DFT results

Formula & Symmetry & System & Method & Remark & Result & expt. \\
\hline
Y2GaSnGe & P21/m & Li substituting for Ga, 1 in 6 & DFT-HSE06 & - & substitution energy 0.84 eV & - \\
Ca$_2$Pt$_5$P$_2$ & P4/mmm, no. 123 & - & DFT-r2SCAN & - & density of states N(E) averaged over approximately E$_F$ ± 0.4 eV 0.313 states/eV per atom & - \\
Ag2Sb2SeS5 & Cm & - & PET-OMat-S (machine-learned potential) & - & shear modulus (VRH average) 10.53 GPa; VRH-averaged elastic modulus E 28.29 GPa; frequency of the highest optical mode at Γ in the computed cell 387.0 cm^-1; mixing energy relative to AgSbSe$_3$ and AgSbS$_3$ in the C2/m structure 4.433 meV atom⁻¹; isotropic Poisson ratio (VRH) 0.344; isotropic aggregate V$_P$ 3.120 km s⁻¹ & - \\
Li2WO4-IV & C2/c & - & DFT-PBEsol & - & computed energy band gap 3.72 eV & Li2WO4 (R-3): optical gap = 3.5 eV (indirect allowed Tauc fit, UV-Vis Kubelka-Munk Tauc plot) \\
SrRuNiO$_6$ & P312, no. 149 & (11-20) slab, film thickness 10.0 Å & DFT (LDA) & doubtful & density of states N(E) averaged over approximately E$_F$ ± 0.2 eV 0.504 states/eV per atom; spin polarisation of the electronic states near the Fermi level -44.58 %; maximum spin magnetic moment on a single atom 0.773 μB & - \\
Mg$_3$ZnGa$_4$ & Immm, no. 71 & (100) slab, film thickness 4.5 Å & DFT-HSE06 & doubtful & density of states N(E) averaged over approximately E$_F$ ± 0.2 eV 0.421 states/eV per atom & - \\
ScFe$_5$Ga$_7$ & Cm, no. 8 & - & DFT-r2SCAN & - & density of states N(E) averaged over approximately E$_F$ ± 0.4 eV 0.428 states/eV per atom; spin polarisation of the electronic states near the Fermi level -17.20 %; maximum spin magnetic moment on a single atom 2.705 μB & - \\
Cd2Zn3TeSSe3 & Pm & - & DFT-PBEsol & - & formation enthalpy -0.56 eV per atom & - \\
Ag2SnSe3 & Cmc21 & (010) surface, 7.3 Å film & HSEsol & - & computed energy band gap 1.60 eV & bulk Ag2SnSe3 (phase not stated): band gap = 0.81 eV (293 K, photoelectric gap, photoconductivity) \\
SrCa2Zn2 & Cmmm & (100) surface, 8.8 Å film & DFT-HSE06 & doubtful & density of states N(E) averaged over approximately E$_F$ ± 0.2 eV 0.692 states/eV per atom & - \\
Sc$_3$CoAg$_2$ & Cmmm, no. 65 & (010) slab, film thickness 6.8 Å & HSE12s & doubtful: it includes the strain energy of another functional's geometry & surface energy per unit area 1.45 J/m^2 & - \\
Co$_2$Al$_2$Ge & P-3m1, no. 164 & neutral cobalt self-interstitial, pure-element reservoirs, 30-atom supercell & DFT-PBEsol & - & energy of formation -0.96 eV & - \\
Ni$_5$AuCu$_2$In$_4$ & P3m1, no. 156 & zinc atom occupying a copper lattice site (next to 3 Au, 5 In and 6 Ni), substituted fraction x = 1/6 & DFT-PBEsol & - & substitution energy -0.17 eV & - \\
BaRhBiO6 & P312 & - & DFT-PBEsol & - & shear modulus (VRH average) 29.97 GPa; VRH-averaged elastic modulus E 80.18 GPa; elastic stiffness coefficient c$_{11}$ 160.1 GPa; elastic stiffness coefficient c$_{12}$ 96.27 GPa; elastic stiffness coefficient c$_{13}$ 50.73 GPa; elastic stiffness coefficient c$_{33}$ 87.41 GPa & - \\
Sc$_7$Rh$_2$Se$_2$ & Imm2, no. 44 & (010) slab, film thickness 21.0 Å & DFT-PBEsol & - & surface energy per unit area 1.90 J/m^2 & - \\
Sc$_2$Au$_3$In & P-3m1, no. 164 & (10-10) slab, film thickness 8.2 Å & r²SCAN+SOC & - & density of states N(E) averaged over approximately E$_F$ ± 0.2 eV 0.536 states/eV per atom & - \\
HfTa$_2$Al$_2$ & - & (100) thin film, roughly 11 angstroms thick, using the ordered phase's crystallographic axes & DFT-HSE06 & - & density of states N(E) averaged over approximately E$_F$ ± 0.2 eV 0.608 states/eV per atom & - \\
SrMoO$_4$ & Cmcm, no. 63 & (100) slab, film thickness 11.4 Å & DFT-r2SCAN & - & electron affinity 3.40 eV & - \\
Zr$_2$Ni$_2$GeSb & I-42d, no. 122 & (110) slab, film thickness 8.4 Å & SevenNet-l3i5 (machine-learned potential) & - & surface energy per unit area 1.31 J/m^2 & - \\
2H-WS2 & P63/mmc & - & TASK & - & computed maximum gap around the Fermi energy 1.329 eV; computed highest occupied to lowest unoccupied eigenvalue gap 1.329 eV & band gap = 1.3 eV (2H, bulk) \\
Mn$_4$ZnGaC$_2$ & P-6m2, no. 187 & (11-20) slab, film thickness 7.1 Å & DFT-HSE06 & - & density of states N(E) averaged over approximately E$_F$ ± 0.2 eV 0.285 states/eV per atom; spin polarisation of the electronic states near the Fermi level 2.06 %; maximum spin magnetic moment on a single atom 3.239 μB & - \\
Ag$_2$GeS$_3$ & P2$_1$/c, no. 14 & - & ωB97X & - & computed energy band gap 6.78 eV & Ag2GeS3 (Cmc21): band gap = 2.04 eV (powder, UV-vis diffuse reflectance) \\
BaGa4 & I4/mmm & (100) surface, 13.6 Å film & HSEsol & - & computed energy band gap 0.00 eV & - \\
MgPd$_3$In$_3$ & R-3m, no. 166 & neutral vacancy on the indium sublattice, 28-site supercell & DFT-r2SCAN & - & density of states N(E) averaged over approximately E$_F$ ± 0.4 eV 0.386 states/eV per atom & - \\
BaSrVO4 & Cmcm & - & vdW-DF & - & magnetization M 0.13 μ_B/atom & - \\
RuCo2Ni3Al6 & P2/m & (100) surface, 12.1 Å film & DFT-r2SCAN & - & density of states N(E) averaged over approximately E$_F$ ± 0.2 eV 0.388 states/eV per atom; spin polarisation of the electronic states near the Fermi level 4.39 %; maximum spin magnetic moment on a single atom 1.241 μB & - \\
Zr$_2$Se$_3$Te & Cc, no. 9 & - & HSE06+D3 & - & computed lowest direct bandgap 0.563 eV & - \\
Zr$_2$AuC & P6$_3$/mmc, no. 194 & - & DFT-r2SCAN & - & density of states N(E) averaged over approximately E$_F$ ± 0.4 eV 0.675 states/eV per atom & - \\
SrV$_2$O$_6$ & C2/c, no. 15 & (001) slab, film thickness 8.4 Å & DFT-HSE06 & - & computed lowest direct bandgap 4.344 eV & - \\
laitakarite (Bi$_4$Se$_3$) & R-3m, no. 166 & tellurium atom occupying a selenium lattice site (3-fold site), substituted fraction x = 1/12 & optB88-vdW & doubtful: it includes the strain energy of another functional's geometry & substitution energy 0.28 eV & - \\
HfZrNb$_2$N$_4$ & P3m1, no. 156 & (11-20) slab, film thickness 6.1 Å & DFT-r2SCAN & - & average nearest-neighbour interatomic distance 2.100 angstrom; vertical distance between the film's topmost and bottommost nuclei 4.680 angstrom; shortest interatomic distance d$_{min}$ 1.994 angstrom & - \\
TiNb$_2$Si$_6$ & C222, no. 21 & - & DFT-r2SCAN & - & density of states N(E) averaged over approximately E$_F$ ± 0.2 eV 0.242 states/eV per atom & - \\